First-principles data

DD-RSH-CAM with spin-orbit coupling run on Sb2Si3S6 (I-43m) finished: calculated band gap = 2.24 eV
HSE06 hybrid DFT run on GaFeN2 (P3m1) finished: calculated band gap = 2.69 eV
HSE06 hybrid DFT run on half-Heusler PdYSb (F-43m) finished: calculated band gap = 0.44 eV
r2SCAN meta-GGA run on BaIrO3 (barium iridium trioxide) (Pm-3m) finished: calculated band gap = 0.00 eV; vs expt.: BaIrO3 (9R, C2/m): optical gap = 0.15 eV (single crystal, approximate, gap opening below the 180 K magnetic transition)
r2SCAN+rVV10 run on Sn4YKS10 (C2/m) finished: calculated band gap = 1.79 eV
HSE06 hybrid DFT run on cubic Sr2Si (Fm-3m) finished: calculated band gap = 0.77 eV
GW (G₀W₀@HSE06) run on TiMo6Se8 (P-1), start: HSE06 finished: calculated band gap = 0.21 eV
HSE06 hybrid DFT run on AlN (P42/mnm) finished: calculated band gap = 5.20 eV; vs expt.: AlN (wurtzite, P63mc): band gap = 6.02 eV (298 K)
r2SCANh run on Be2B2O5 (C2) finished: calculated band gap = 7.85 eV
r2SCAN+rVV10 run on HgGa2S2 (Pbca) finished: calculated band gap = 1.39 eV
HSE06 hybrid DFT run on MnCaLi3N3 (R-3) finished: calculated band gap = 2.75 eV; vs expt.: band gap = 1.19 eV (powder, diffuse reflectance)
an optimally tuned hybrid with spin-orbit coupling run on GaPO4 (gallium(III) phosphate) (I4_1) finished: calculated band gap = 7.63 eV; vs expt.: GaPO4 (P3121): band gap = 7.1 eV
HSE06 hybrid DFT run on Pd2CuRb2S4 (Fmmm) finished: calculated band gap = 1.47 eV
r2SCAN meta-GGA run on Mg2CaTe3 (Imm2), non-spin-polarized finished: calculated band gap = 2.32 eV
r2SCAN meta-GGA run on Ga2ZnO2 (P2_1/c) finished: calculated band gap = 0.00 eV
r2SCAN+U run on BaCoO2 (I-42d) finished: calculated band gap = 2.88 eV
HSEsol run on BaSb2Te4 (Pnma) finished: calculated band gap = 0.56 eV
r2SCAN meta-GGA run on Zr8N9 (Cmcm) finished: calculated band gap = 0.00 eV
HSE06 hybrid DFT run on GaInSe2 (Pm) finished: calculated band gap = 1.36 eV
r2SCAN+U run on IrTiInO5 (P2_12_12_1) finished: calculated band gap = 1.34 eV
r2SCAN meta-GGA run on Zn3Pd2Co2 (I4/mmm) finished: calculated band gap = 0.00 eV
r2SCAN meta-GGA run on FeCo4SiB2 (I4/mcm) finished: calculated band gap = 0.00 eV
HSE06 hybrid DFT run on NbLi4O5 (P-1) finished: calculated band gap = 2.00 eV
r2SCAN+rVV10 run on Te2SO3 (P21) finished: calculated band gap = 0.00 eV
HSE06 hybrid DFT run on HgGeTe2 (R-3m) finished: calculated band gap = 0.00 eV
r2SCAN+U run on Tc3AlCu3YO12 (R-3) finished: calculated band gap = 0.57 eV
HSE06 hybrid DFT run on Tc2MoZn2N6 (P1) finished: calculated band gap = 0.67 eV
r2SCAN meta-GGA run on SnPdFe2 (F-43m) finished: calculated band gap = 0.00 eV
HSE06 hybrid DFT run on V2MgO3 (C2/m) finished: calculated band gap = 2.91 eV
r2SCAN meta-GGA run on Ti6Mn9BeGa2 (C2) finished: calculated band gap = 0.00 eV
r2SCAN meta-GGA run on GaAg3SrSe4 (P-42m) finished: calculated band gap = 0.00 eV
r2SCAN+rVV10 run on Zn5CN2 (P-4m2) finished: calculated band gap = 0.00 eV